Relaxed structures from a DFT study of Ge on Y's site in Y3Al5O12 (Ia-3d)

They can include metastable forms and reference structures, such as a clean host or a free molecule. Learned potentials proposed many of the starting structures, and made any amorphous part.

A periodic cell (Al20GeO48Y11, charge -1), relaxed in r2SCAN with forces of up to 0.12 eV/Å left:
80
Lattice="6.0052 6.0052 -6.0052 6.0052 6.0052 6.0052 6.0052 -6.0052 -6.0052" pbc="T T T"
O 11.577 0.673 -10.278
Al 10.543 0.009 -9.026
O 13.238 2.445 -8.617
O 9.383 1.217 -8.422
Al 12.003 3.024 -7.502
O 8.412 3.358 -7.235
O 7.797 -0.365 -6.62
O 6.608 -4.199 -6.399
O 11.397 1.802 -6.379
O 12.618 4.23 -6.37
Al 9.008 -1.503 -6.017
Al 12 0.005 -6.009
Y 9.008 1.504 -6.007
Al 9.01 4.508 -6.029
Y 15.023 4.516 -6.004
O 6.601 1.787 -5.665
O 7.788 5.646 -5.551
O 10.219 -0.371 -5.402
O 13.805 6.379 -5.399
O 8.394 -2.619 -4.794
O 14.405 2.65 -4.793
O 9.615 3.389 -4.801
Y 6.01 -3.027 -4.506
Al 6.004 2.993 -4.514
Y 11.999 3.018 -4.507
O 6.375 -0.581 -4.226
O 12.377 0.617 -4.224
O 11.632 5.416 -4.226
O 8.661 1.205 -3.63
O 15.392 4.796 -3.607
O 9.423 7.268 -3.627
O 4.772 2.4 -3.386
O 7.225 3.473 -3.376
O 13.221 8.407 -3.381
Al 9.017 -2.992 -3.013
Y 4.506 0.01 -3.006
Al 7.513 0.012 -3.015
Y 10.509 0.007 -3.01
Al 8.993 3.024 -3.007
Al 15.011 3.009 -3.003
Al 10.477 6.001 -3.008
Y 13.513 6.012 -3.011
Ge 7.509 6.171 -2.847
O 4.791 -2.394 -2.639
O 10.797 2.398 -2.642
O 13.219 3.623 -2.644
O 8.641 -1.208 -2.401
O 2.626 1.221 -2.414
O 9.438 4.752 -2.344
O 6.383 0.603 -1.796
O 5.588 5.393 -1.754
O 11.635 6.603 -1.799
Y 6.021 3.039 -1.528
Al 12.002 3.021 -1.511
Y 12.01 9.02 -1.513
O 8.405 2.623 -1.211
O 3.591 3.363 -1.22
O 9.622 8.648 -1.216
O 4.236 -0.369 -0.617
O 10.221 0.375 -0.621
O 7.782 6.408 -0.574
O 11.42 4.221 -0.356
Al 0.014 0.01 0.008
Al 6.007 0.015 -0.008
Y 2.987 1.488 0.022
Al 9.017 1.507 0.004
Y 9.002 4.512 -0.035
Al 12.008 6.007 -0.012
Al 9.015 7.526 0.006
O 5.416 1.798 0.347
O 6.619 4.23 0.37
O 11.403 10.225 0.371
O 10.221 6.381 0.595
O 9.598 2.66 1.205
Al 6.005 3.006 1.486
O 8.638 4.797 2.408
O 4.794 3.62 2.618
Al 9.01 3.004 2.991
Al 7.499 6.008 3
O 6.351 5.391 4.192
